crystal, symmetry, system, functional, volume [Å³/atom], measured
cubic perovskite MgSnO3, -, -, GGA-PBEsol, 12.7, -
rhombohedral Ga7P3Sb4, R3m, under uniaxial strain of +1% in the [0001] direction, GGA-PBEsol, 24.9, -
rhombohedral Eu5Ni2B6, R-3m, -, PBE+U, 17.3, -
rhombohedral Co3NiSi4, R3, under uniaxial strain of +2.4% in the [0001] direction, GFN1-xTB (tight binding), 11.8, -
cubic Ba2TiPbO6, Fm-3m, -, GGA-PBE, 14.6, -
orthorhombic Ru3Ni3P4, Pmm2, under uniaxial strain of -1.6% in the [001] direction, GGA-PBE, 13.0, -
trigonal In3NPAs, P3m1, -, PET-MAD-S 1.6 (machine-learned potential), 22.9, -
high quartz (SiO2), -, under uniaxial strain of -4.5% in the [1-100] direction, GGA-PBEsol, 13.6, unstrained SiO2 (P6222): volume = 13.23 Å³/atom (diffraction)
monoclinic TaVF, Cm, (001) plane strained biaxially by +3%, PET-OMAD-S (machine-learned potential), 13.9, -
trigonal GaVC2, P3m1, (0001) plane strained biaxially by +2%, GGA-PBE, 12.8, -
Bi2RuFeO6, R3, -, GGA-PBEsol, 12.1, -
hexagonal TiS2, P63/mmc, -, GFN1-xTB (tight binding), 17.1, TiS2 (C2/m): volume = 39.12 Å³/atom (diffraction)
rhombohedral Ga2NP, R3m, -, PBE+D3(BJ), 15.8, -
PbZn2PSb, P4mm, at 3 GPa, DFT-LDA, 22.3, -
Pb3Si3N8, P-6, -, GGA-PBE, 14.2, -
gamma-TiCu, P4/nmm, -, r²SCAN, 14.2, volume = 14.22 Å³/atom (diffraction)
monoclinic TiHf2NbO8, P2, under uniaxial strain of -1.5% in the [010] direction, GGA-PBEsol, 13.0, -
HfPtSi, F-43m, at 16 GPa, r²SCAN, 17.2, HfPtSi (Pnma) at ambient pressure: volume = 15.91 Å³/atom (diffraction)
monoclinic IrNi3Ge2Si2, Pm, (001) plane strained biaxially by +2%, PET-OMat-S (machine-learned potential), 13.8, -
TiWN, P31m, +2.4% biaxial strain in the (0001) plane, GGA-PBE, 12.6, -
tetragonal GeSc2Se2Te2, I-4m2, -, PET-MAD-S 1.6 (machine-learned potential), 26.8, -
BaCuTeF, P4/nmm, -, DFT-LDA, 21.3, -
monoclinic Ni3In2Sb2, C2/m, -, PET-OMAD-S (machine-learned potential), 17.6, -
monoclinic ordered GeSe0.5Te0.5, Cm, -, GGA-PBEsol, 24.0, -